Computed values

formula; symmetry; system; functional; atomic volume [Å³/atom]; measured
titanium disulfide; No. 136; -; SCAN+rVV10; 19.5; TiS2 (C2/m): volume = 39.12 Å³/atom (diffraction)
ZnAg2SiSe3S; No. 1; -; LDA; 21.8; -
Sr2HgGe; I4/mmm; -; MACE-MPA-0 (machine-learned potential); 30.4; -
Ag2Nb3; No. 139; -; PBEsol; 17.2; -
Pt7Ni2; P-31m; at 7.5 GPa; r2SCAN; 14.1; -
BeLi2SiTe4; No. 82; pressure: 2 GPa; r2SCAN; 26.1; -
ZrCo2Zn; Fm-3m; -; PET-OMat-S (machine-learned potential); 13.7; -
AlB2N3; No. 156; pressure: 3 GPa; r2SCAN; 7.3; -
TiSiC2; No. 156; -; PBEsol; 11.5; -
Ni5Nb; No. 216; pressure: 4 GPa; PBEsol; 11.3; -
TiTaCN; No. 25; -; r2SCAN; 10.8; -
Al2GaScN4; No. 10; -; r2SCAN; 9.4; -
antimony telluride; No. 62; -; r²SCAN+D3(BJ); 33.6; Sb2Te3 (R-3m): volume = 31.97 Å³/atom (302 K, diffraction)
LaIn3; I4/mmm; -; r2SCAN; 27.8; -
Cu2SrBaSb2; No. 44; -; SevenNet-l3i5 (machine-learned potential); 28.0; -
Nb6C2N; No. 149; -; r2SCAN; 13.8; -